Simulation summary

With PET-MAD-S 1.6 (machine-learned potential), we obtain for orthorhombic Ta2ZrNbSi2 [Fmm2] a bulk modulus of 160 GPa.

Calculations on monoclinic ordered Ga0.25Al0.75As0.75Sb0.25 [Cm] (-1.5% biaxial strain parallel to (100)) with PBEsol yield a lowest optical phonon at the zone centre (negative if imaginary) of 51.30 cm⁻¹.

Calculations on tetragonal ZnTiSc2C [P4/mmm] with MACE-MPA-0 (machine-learned potential) (remark: without LO-TO splitting) yield a highest zone-center phonon of 411 cm-1.

In experiments on unstrained BaAl2O4 (P6322), the volume is 14.82 Å³/atom (diffraction). Calculations on orthorhombic barium aluminate [Ama2] (+1% biaxial strain parallel to (001)) with AM05 yield a volume of 15 Å³/atom.

With SCAN, we obtain for KTlS5 [Cm] (remark: doubtful: it includes the strain energy of another functional's geometry) a formation energy of -0.5 eV/atom.

Calculations on tetragonal potassium azide [P4/mmm] with WC yield a calculated smallest direct gap of 3.572 eV.

Calculations on tetragonal Ga3Fe4 [I4/mmm] with LDA (remark: doubtful: it includes the strain energy of another functional's geometry) yield a formation energy of -0.1 eV/atom.

With r2SCAN+D3(BJ), we obtain for rhombohedral RbBrF2 [R-3m] (under biaxial strain of -2.25% in the (0001) plane, other dimensions fixed) a calculated band gap of 3.4 eV.

Measurements on P (black phosphorus, Cmce) at ambient pressure find a band gap of 0.3 eV (bulk). With rVV10, we obtain for rhombohedral phosphorus [R-3m] (2 GPa) a calculated band gap of 1.4 eV.

With PBEsol, we obtain for CdSnPAs [R3m] a bulk modulus of 56 GPa.

Measurements on unstrained CdSe (P63mc) find a volume of 28.05 Å³/atom (diffraction). With bond-order (force field), we obtain for wurtzite cadmium selenide [P6_3mc] (uniaxial strain ε = +0.75% along [11-20]) a volume of 28 Å³/atom.

Calculations on cubic Sr3GeO5 [P-43m] with HSE06 yield a volume of 17 Å³/atom.

Calculations on trigonal WSnBaO6 [P312] with PBEsol yield a lowest optical phonon at the zone centre (negative if imaginary) of 75.80 cm⁻¹, a mean electronic relative permittivity of 4.161, a long-wavelength refractive index (mean over directions) of 2.040 and a birefringence (extraordinary less ordinary index) of -0.286.

With PBEsol, we obtain for tetragonal Zn2Ru2CaB [P4/mmm] an elastic constant C33 of 177.7 GPa, an elastic constant C44 of 33.01 GPa, a Drude plasma energy (mean over directions) of 3.298 eV, a Drude plasma energy (in the basal plane) of 3.131 eV, a Drude plasma energy (along c) of 3.608 eV and a resistivity times mean free path, ρλ (mean over directions) of 15.20 10⁻¹⁶ Ω m².

With LDA, we obtain for orthorhombic MoZr3Si2 [Fmm2] (remark: doubtful: it includes the strain energy of another functional's geometry) a formation energy of -0.7 eV/atom.

Calculations on monoclinic ordered BeZnSe1.5S0.5 [Cm] with r²SCAN yield a formation energy of -0.9 eV/atom.

Calculations on tetragonal CdPb6Se7 [I4/mmm] (under biaxial strain of +1% in the (110) plane, other dimensions fixed) with HSE06 yield a calculated band gap of 1.0 eV.

Calculations on tetragonal CdK2SiS4 [I-42m] with PBEsol yield a volume of 23 Å³/atom.

Calculations on tetragonal Al7AuLa2 [P-4m2] (with the lattice vectors of Sr2AuAl7) with HSE06 (remark: doubtful) yield a density of states within about 0.2 eV of the Fermi level of 0.237 states/eV per atom.

With r2SCAN+SOC, we obtain for orthorhombic ordered TiRh2Si0.5Ge0.5 [Cmmm] a density of states within about 0.4 eV of the Fermi level of 0.463 states/eV per atom.

Calculations on monoclinic ordered Zn1.5Cd0.5OS [C2] with r2SCAN+D4 yield a mean electronic relative permittivity of 5.397 and a long-wavelength refractive index (mean over directions) of 2.323.

With r²SCAN, we obtain for trigonal Ni2LaMgGe2 [P-3m1] a resistivity times mean free path, ρλ (along c) of 19.14 10⁻¹⁶ Ω m².

With WC, we obtain for cubic RbLiTe [F-43m] a lowest optical phonon at the zone centre (negative if imaginary) of 112.6 cm⁻¹.

Calculations on trigonal GaBNP [P3m1] (2 GPa) with MN12-SX yield a calculated smallest direct gap of 1.306 eV.